Computed values

1. GaVC2 (P3m1, No. 156), +1.5% uniaxial deformation along [0001]: SevenNet-l3i5 (machine-learned potential) average volume per atom 12 Å³ per atom
2. B4N3P (Cm, No. 8), (001) biaxial strain, ε = -1.5%: DFT-PBEsol average volume per atom 7 Å³ per atom
3. PtSeTe (P3m1, No. 156): optB88-vdW average volume per atom 24 Å³ per atom
4. Hg6Si2O7 (C2/m, No. 12), (010) biaxial strain, ε = +1%: MACE-MPA-0 (machine-learned potential) average volume per atom 18 Å³ per atom [observed: unstrained Hg6Si2O7 (C2/m): volume = 16.74 Å³/atom (diffraction)]
5. CdZnSeTe (P3m1, No. 156), +1.6% uniaxial deformation along [11-20]: PBE+D3 average volume per atom 29 Å³ per atom
6. LiScO2 (I41/amd, No. 141): DFT-PBEsol average volume per atom 10 Å³ per atom
7. infinite-layer CaCoO2 (P4/mmm, No. 123): MACE-MPA-0 (machine-learned potential) average volume per atom 12 Å³ per atom
8. CdAs (P63/mmc): PET-OMAD-S (machine-learned potential) average volume per atom 22 Å³ per atom
9. ScInGa2O6 (P-3m1, No. 164): DFT-PBE average volume per atom 12 Å³ per atom
10. ScNbO4 (P-4m2), at 4 GPa: PET-OMat-S+D3(BJ) (machine-learned potential) average volume per atom 11 Å³ per atom
11. InGa2AlO6 (R3, No. 146), (0001) biaxial strain, ε = +1%: SevenNet-0 (machine-learned potential) average volume per atom 11 Å³ per atom
12. Mo2RuCo (P4/mmm): DFT-PBEsol average volume per atom 13 Å³ per atom